* HfAgSi2 (space group P4/nmm), in the unit cell of HfCuSi2: DFT-HSE06 calculated band gap Eg 0.00 eV
* Sc5Ag4Si (space group P4/mmm): PET-OMat-S (machine-learned potential) V/N 19.8 Å3/atom
* Nb4Ta3Mo2 (space group P-3m1): DFT-PBEsol (remark: without LO-TO splitting) top zone-centre optical mode 220 cm⁻¹
* Pd5Cu2Sb (space group I4/mmm): vdW-DF-cx density of electronic states g(E) within roughly 0.2 eV on either side of the Fermi level 0.448 states/eV per atom
* hematite (ferric oxide), at a pressure of 2.5 GPa: DFT-HSE06 (remark: doubtful: the result may owe much to the strain of another method's geometry) net magnetization 0.40 Bohr magnetons per atom [lab value: Fe2O3 (α (hematite), R-3c) at ambient pressure: saturation moment per atom = 0.002 μB (in a saturating field, along perpendicular to [111], weak ferromagnetic moment of canted antiferromagnet)]
* VPtGe (space group P21/m): PBEsol+DMFT max. long-lived d moment (PM state) 0.211 Bohr magnetons, maximum equal-time d-shell moment 1.855 Bohr magnetons, effective mass enhancement 1.245
* HfGeSi2O8 (space group P3), +1.6% biaxial strain parallel to (0001): HSE06@PBE calculated band gap Eg 6.38 eV
* rubidium oxide (Rb2O) (space group Pnma): DD-r²SCANH calculated band gap Eg 4.48 eV
* FePSe (space group P21/c), uniaxial strain ∥ [001]: +1.5%: DFT-PBEsol (remark: doubtful: the gap is so narrow that the bands may be inverted) effective mass of electrons 2.02 m₀
* Mo3Pt2NiSi3 (space group P3m1): PET-OMat-S (machine-learned potential) formation energy per atom 0.04 eV per atom
* D023 MnPd3 (space group I4/mmm), -1% biaxial strain parallel to (100): DFT-r2SCAN cell parameter along the c axis 15.44 Å, calculated density 10.45 g/cc, ⟨dNN⟩ 2.734 Å, d_min(Mn–first shell) 2.725 Å, longest Mn bond length in the first coordination shell 2.787 Å, lattice strain perpendicular to the (100) planes 1.382 % [lab value: unstrained MnPd3 (I4/mmm): a = 3.913, c = 15.496 Å (diffraction)]
* CHI3 (space group P63), at a pressure of 3 GPa: DD-r²SCANH calculated band gap Eg 3.19 eV
* GdCoPbSi2 (space group Ama2): PET-OMat-S (machine-learned potential) formation energy per atom -0.32 eV per atom
* Ga2AlAs2Bi (space group P3m1), in the unit cell of Ga2AlAs2Sb: DFT-r2SCAN ⟨dNN⟩ 2.493 Å, average distance from the Bi site to its 4 nearest neighbors 2.636 Å
* MgSc3Ru6Ni2 (space group R3m), on the lattice of YSc3Ru6Ni2: DFT-r2SCAN density of electronic states g(E) within roughly 0.4 eV on either side of the Fermi level 0.826 states/eV per atom
* SrCa3Po4 (space group Pm-3m), +0.5% biaxial strain in the (110) plane: HSEsol calculated band gap Eg 2.08 eV
* InGa6N4As3 (space group R3m), -1% biaxial strain parallel to (0001): DFT-PBEsol V/N 16.2 Å3/atom
* LaYAl2O6 (space group Pmma), Pmma ordered phase, 33% dissimilar pairs: DFT-r2SCAN calculated density 5.965 g/cc, ⟨dNN⟩ 1.977 Å, cell length a 5.282 Å, length of lattice vector b 7.491 Å, cell parameter along the c axis 5.316 Å
* Nb6FeRh (space group Pm-3): r²SCAN+rVV10 V/N 16.5 Å3/atom
* Rh4NiPtZn6 (space group I4/mmm): MACE-MPA-0 (machine-learned potential) lowest Γ-point phonon frequency excluding acoustic modes (imaginary reported as negative) 69.07 cm⁻¹
* MnFe8Co3Pd4 (space group P4mm): PET-OMat-S (machine-learned potential) lowest Γ-point phonon frequency excluding acoustic modes (imaginary reported as negative) 39.04 cm⁻¹
* WSeTe (space group P-6m2): PET-OMAD-S+D3(BJ) (machine-learned potential) V/N 20.8 Å3/atom
* ThCuNO (space group P4/nmm): DFT-r2SCAN hole effective mass (harmonic mean over directions) 0.516 m₀, 50th-percentile optical transition energy 5.162 eV
* SrPtH4 (space group Immm): DFT-r2SCAN calculated Eg (direct) 2.326 eV
* Cs5HF4 (space group C2/m): DFT-PBEsol V/N 26.9 Å3/atom
* MoWO6 (space group P4mm): rev-vdW-DF2 (remark: doubtful: the gap is so narrow that the bands may be crossed or inverted) calculated Eg (direct) 0.080 eV
* CdHgSSe (space group I-4m2): Stillinger-Weber (force field) polycrystalline transverse sound velocity 2.054 km/s, Debye temperature from elastic constants 229.1 K
* Ti3MoNi4 (space group R-3m): MACE-MPA-0 (machine-learned potential) bulk elastic modulus 162 GPa
* Ti2P (space group Pnma): DFT-PBEsol density of electronic states g(E) within roughly 0.4 eV on either side of the Fermi level 0.798 states/eV per atom
* MgHg2Be2Se5 (space group I-4m2): DFT-r2SCAN V/N 23.5 Å3/atom
* TiAgF6 (space group P-1): optB88-vdW net magnetization 0.12 Bohr magnetons per atom
* ZrPt2Se6 (space group C2/m): TM effective mass of electrons 0.60 m₀